Calculated properties

1. TiSiO4 (space group Cmmm): DFT (PBE) (remark: without LO-TO splitting) highest-frequency Γ mode without LO–TO splitting 827 cm⁻¹
2. 1T-stannic selenide, (0001) in-plane biaxial strain of -1%: PBE+D3(BJ) (remark: without LO-TO splitting) highest-frequency Γ mode without LO–TO splitting 246 cm⁻¹
3. CdZnSi₂O₆ (space group R3, no. 146): SevenNet-l3i5 (machine-learned potential) (remark: without LO-TO splitting) highest-frequency Γ mode without LO–TO splitting 746 cm⁻¹
4. B₂PN (space group P4̄m2, no. 115): PBE+D3 (remark: without LO-TO splitting) highest-frequency Γ mode without LO–TO splitting 914 cm⁻¹
5. ordered Si₀.₁₂₅Ge₀.₈₇₅ (space group Pmm2, no. 25): DFT (r2SCAN) (remark: without LO-TO splitting) highest-frequency Γ mode without LO–TO splitting 395 cm⁻¹
6. ScSbSe₂Te (space group R3m, no. 160): SevenNet-0+D3(BJ) (machine-learned potential) (remark: without LO-TO splitting) highest-frequency Γ mode without LO–TO splitting 237 cm⁻¹
7. hafnium(IV) telluride (space group P3̄m1, no. 164): vdW-DF (remark: without LO-TO splitting) highest-frequency Γ mode without LO–TO splitting 170 cm⁻¹
8. ordered Cd₀.₅Zn₀.₅S (space group P3m1, no. 156), (112̄0) biaxial strain, ε∥ = -3%, ε⊥ = 0: DFT (PBEsol) (remark: without LO-TO splitting) highest-frequency Γ mode without LO–TO splitting 357 cm⁻¹
9. Ru7Ni (space group P4/mmm): PET-OMat-S (machine-learned potential) (remark: without LO-TO splitting) highest-frequency Γ mode without LO–TO splitting 236 cm⁻¹
10. Ir-Cu compound IrCu (space group Cmmm, no. 65): PET-OMat-S (machine-learned potential) (remark: without LO-TO splitting) highest-frequency Γ mode without LO–TO splitting 231 cm⁻¹
11. Pb4HgSnS6 (space group P-3m1): SevenNet-l3i5 (machine-learned potential) (remark: without LO-TO splitting) highest-frequency Γ mode without LO–TO splitting 247 cm⁻¹
12. ordered In₀.₅Ga₀.₅Te (space group P3̄m1, no. 164): PBE+D3(BJ) (remark: without LO-TO splitting) highest-frequency Γ mode without LO–TO splitting 244 cm⁻¹
13. strontium nitride bromide (space group R3̄m, no. 166): DFT (PBE) (remark: without LO-TO splitting) highest-frequency Γ mode without LO–TO splitting 359 cm⁻¹
14. AlBP₂ (space group R3m, no. 160): MACE-MPA-0 (machine-learned potential) (remark: without LO-TO splitting) highest-frequency Γ mode without LO–TO splitting 509 cm⁻¹
15. calcium boride (space group Pm3̄m, no. 221): PET-OMAD-S (machine-learned potential) (remark: without LO-TO splitting) highest-frequency Γ mode without LO–TO splitting 1257 cm⁻¹; vs lab value: highest zone-centre phonon 1291 cm⁻¹ (13 K, Raman scattering)
16. Fe3Ge (space group Pm-3m): DFT (LDA) (remark: without LO-TO splitting) highest-frequency Γ mode without LO–TO splitting 296 cm⁻¹
17. B2 cobalt monoaluminide, P = 20 GPa: EAM (force field) (remark: without LO-TO splitting) highest-frequency Γ mode without LO–TO splitting 349 cm⁻¹
18. gadolinium yttrium nitride GdYN₂ (space group P6̄m2, no. 187): DFT (PBEsol) (remark: without LO-TO splitting) highest-frequency Γ mode without LO–TO splitting 421 cm⁻¹
19. chromium indium nitride Cr₃InN (space group Pm3̄m, no. 221): DFT (PBEsol) (remark: without LO-TO splitting) highest-frequency Γ mode without LO–TO splitting 591 cm⁻¹
20. titanium(IV) oxide (space group P4₂/nmc, no. 137): DFT (PBEsol) (remark: without LO-TO splitting) highest-frequency Γ mode without LO–TO splitting 674 cm⁻¹; vs lab value: TiO2 (rutile, P42/mnm): highest zone-centre phonon 826 cm⁻¹ (Raman-active B2g mode)
21. Ag-In compound Ag₃In (space group Pm3̄m, no. 221), lattice parameters set to Mg₃In values: PET-MAD-S 1.6 (machine-learned potential) (remark: without LO-TO splitting) highest-frequency Γ mode without LO–TO splitting 85 cm⁻¹
22. MgCu2SnTe4 (space group I-4): PET-OMat-S (machine-learned potential) (remark: without LO-TO splitting) highest-frequency Γ mode without LO–TO splitting 245 cm⁻¹
23. AgCrZrTe4 (space group P2/m): SevenNet-l3i5 (machine-learned potential) (remark: without LO-TO splitting) highest-frequency Γ mode without LO–TO splitting 204 cm⁻¹
24. cesium thallium fluoride CsTlF₃ (space group Pm3̄m, no. 221): SevenNet-0 (machine-learned potential) (remark: without LO-TO splitting) highest-frequency Γ mode without LO–TO splitting 230 cm⁻¹